First-principles data

Compound, Symmetry, Case, measured, Functional, Remark, Result
Ag6Si2O7, "P2/c, #13", [010] axis strained uniaxially by -1.5%, unstrained Ag6Si2O7 (P2/c): volume 13.57 Å³/atom (diffraction), PET-MAD-S 1.6 (machine-learned potential), -, volume per atom 13 Å³/atom
Ti2CoMg, "F-43m, #216", -, -, BEEF-vdW, doubtful; without LO-TO splitting, ω_max(Γ) 321 1/cm